At the PBE0-1/3 level, orthorhombic C2N2Te (Cmce, No. 64) (at p = 4.5 GPa) shows a computed band gap of 5.12 eV.
At the LDA level, Ta (Im-3m) (+0.5% biaxial strain in the (111) plane) shows a volume of 17.3 Å³/atom. Measurements on unstrained Ta (Im-3m) find a volume of 18.01 Å³/atom (diffraction).
According to SOGGA11, rhombohedral Ag2O (silver oxide) (R-3m, No. 166) (biaxially strained by +2.4% in the (0001) plane) has a volume of 15.4 Å³/atom. When unstrained Ag2O (Pn-3m) is measured, the volume is 17.98 Å³/atom (diffraction).
According to r2SCAN, Ga5N4P (I-4m2) (+1% biaxial strain in the (001) plane) has a density of electronic states g(E) within roughly 0.2 eV on either side of the Fermi level of 0.032 states/eV per atom, a total energy per atom referenced to zero strain of 1.689 meV atom⁻¹ and a ⟨σ∥⟩ (tension positive) of 2.154 GPa.
At the r2SCAN level, orthorhombic Sr3SnH2 (Cmcm, No. 63) shows an enthalpy of formation of -0.71 eV atom⁻¹.
According to r2SCAN, trigonal TiSeO (P31, No. 144) has a bulk modulus B of 18 GPa.
According to PBEsol, tetragonal Ag6CdGa (P4/mmm, No. 123) has a lowest Γ-point phonon frequency excluding acoustic modes (imaginary reported as negative) of 76.78 cm^-1.
According to EAM (force field), orthorhombic W4Pd (Fmmm, No. 69) has a G_VRH of 118.6 GPa, an aggregate Young's modulus Y (VRH) of 310.2 GPa, a Poisson's ratio (Hill) of 0.308, a polycrystalline longitudinal sound velocity of 4.956 km s⁻¹, an aggregate shear-wave velocity VS of 2.610 km s⁻¹ and a Debye temperature from elastic constants of 344.4 K.
According to r2SCAN+D3(BJ), 1T-HfTe2 (P-3m1) (-0.8% uniaxial strain along [11-20]) has a volume of 30.5 Å³/atom.
According to HSE06+D3(BJ), ErSeBr (Pmmn) (remark: not the ground state) has a largest single-site spin moment (m_max) of 2.961 μ_B.
According to r2SCAN, Ti2TaMo5 (I4/mmm) has a unit-cell parameter a of 6.342 angstrom, a c lattice constant of 6.331 angstrom, a D_calc of 9.864 g/cm³ and an average nearest-neighbor distance of 2.745 angstrom.
At the PBEsol level, tetragonal Ti2Si3 (P-4c2, No. 116) shows a density of electronic states g(E) within roughly 0.4 eV on either side of the Fermi level of 0.779 states/eV per atom.
According to r2SCAN, AgInSeTe (R3m) has a unit-cell parameter a of 4.483 angstrom, a c lattice constant of 21.58 angstrom, a D_calc of 5.693 g/cm³, an average nearest-neighbor distance of 2.717 angstrom, a minimum first-shell coordination distance d_min of Te of 2.691 angstrom and a first-shell Te bond distance (max.) of 2.741 angstrom.
At the PBEsol level, Ag5FCl4 (I4/mmm) shows an enthalpy of formation of -0.48 eV atom⁻¹.
At the PBEsol level, trigonal CsInMo2O8 (P-3m1, No. 164) shows a volume of 20.0 Å³/atom.
At the r2SCAN level, Y2SeO6 (I-42m) shows an enthalpy of formation of -2.54 eV atom⁻¹.
According to r2SCAN, rhombohedral CoGeO3 (cobalt metagermanate) (R32, No. 155) has a volume of 9.7 Å³/atom. Experimentally, CoGeO3 (C2/c) has a volume of 11.11 Å³/atom (diffraction).
At the rVV10 level, CI3F3Si (C2/m) shows an enthalpy of formation of -1.16 eV atom⁻¹.
According to r2SCAN+rVV10, tetragonal TaGe2 (tantalum digermanide) (I4/mmm, No. 139) has an enthalpy of formation of -0.19 eV atom⁻¹.
According to BEEF-vdW, PtNi2 (P-3m1) has a density of electronic states g(E) within roughly 0.2 eV on either side of the Fermi level of 1.586 states/eV per atom, a mean carrier speed at the Fermi energy of 2.772 10⁵ m/s, a spin polarization near the Fermi level of -76.27 % and a largest single-site spin moment (m_max) of 0.747 μ_B.
At the revTPSS level, orthorhombic InSnBi (Pnma, No. 62) (biaxially strained by +1% in the (010) plane) shows a density of electronic states g(E) within roughly 0.4 eV on either side of the Fermi level of 0.547 states/eV per atom.
At the r2SCAN level, HfSi (Fm-3m) shows a density of electronic states g(E) within roughly 0.2 eV on either side of the Fermi level of 0.243 states/eV per atom, a mean carrier speed at the Fermi energy of 4.751 10⁵ m/s, a G_VRH of 51.98 GPa, an aggregate Young's modulus Y (VRH) of 136.9 GPa, a total energy with respect to the Pnma structure of 255.4 meV atom⁻¹ and a Poisson's ratio (Hill) of 0.317.
According to r2SCAN+D3(BJ), triclinic C14H14Cl2N2OCd (P-1, No. 2) has a volume of 10.9 Å³/atom. Experimentally, it has a volume of 11.64 Å³/atom (293 K, diffraction).
According to LDA, tetragonal TiW2CrN2 (P4mm, No. 99) has a density of electronic states g(E) within roughly 0.2 eV on either side of the Fermi level of 0.330 states/eV per atom.